With r²SCAN, we obtain for Hf2Pd4ZnAl (space group P-3m1) an energy of formation of -0.75 eV per atom.
With r2SCAN+rVV10, we obtain for Ba2InAlTe5 (space group Cmc21) an energy of formation of -1.22 eV per atom.
With r²SCAN, we obtain for La(SO4)Cl (space group P2_1/c) an energy of formation of -2.44 eV per atom.
Calculations on Ti3Ni3PdAs4 (space group Pm) with r²SCAN yield an energy of formation of -0.75 eV per atom.
With r²SCAN, we obtain for Fe3Ni3B2 (space group P21) an energy of formation of -0.17 eV per atom.
With r²SCAN, we obtain for Y5CS4 (space group I4/mmm) an energy of formation of -1.94 eV per atom.
Calculations on Ba2SmMoO6 (space group P-1) with r2SCAN+U yield an energy of formation of -3.03 eV per atom.
With r²SCAN, we obtain for LiZr2(PO4)3 (space group P21/c) an energy of formation of -2.95 eV per atom.
With r²SCAN, we obtain for ZrAg5 (space group C2/m) an energy of formation of 0.02 eV per atom.
With r²SCAN, we obtain for CaNi4Zn (space group F-43m) an energy of formation of -0.10 eV per atom.
With r2SCAN+U+rVV10, we obtain for dicesium tetrabromocuprate (space group Pnma) an energy of formation of -1.39 eV per atom.
Calculations on Pt2HfAl (space group P63/mmc) with r²SCAN yield an energy of formation of -1.23 eV per atom.
As measured, BaO2 (I4/mmm) has a formation enthalpy of -634.2 kJ/mol, or -2.191 eV/atom (298 K, Kubaschewski thermochemical tables). With r²SCAN, we obtain for barium dioxide (space group P2_1/c) an energy of formation of -2.01 eV per atom.
Calculations on Cs2CrIF6 (space group I4/mmm) with r2SCAN+U yield an energy of formation of -2.59 eV per atom.
Calculations on Ce5AmN6 (space group C2/m) with r²SCAN yield an energy of formation of -1.63 eV per atom.
With r²SCAN, we obtain for Ba2PbUO6 (space group Fm-3m) an energy of formation of -2.83 eV per atom.
With r²SCAN, we obtain for Sr2Ru2Ge2N (space group C2/m) an energy of formation of -0.64 eV per atom.
Calculations on Ag5BrCl5 (space group C2/m) with r²SCAN yield an energy of formation of -0.59 eV per atom.
Calculations on La2O2(O2) (space group Amm2) with r²SCAN yield an energy of formation of -3.07 eV per atom.
Calculations on A-site-ordered perovskite TbCu3Fe4O12 with r2SCAN+U yield an energy of formation of -1.57 eV per atom.
Calculations on CmIrH6 (space group R-3m) with r²SCAN yield an energy of formation of -0.50 eV per atom.
With r²SCAN, we obtain for Y5Ru (space group C2/m) an energy of formation of -0.12 eV per atom.
With r²SCAN, we obtain for TaNiPtZn (space group F-43m) an energy of formation of -0.41 eV per atom.
Calculations on monoclinic sulfur(VI) fluoride with r2SCAN+rVV10 yield an energy of formation of -1.96 eV per atom.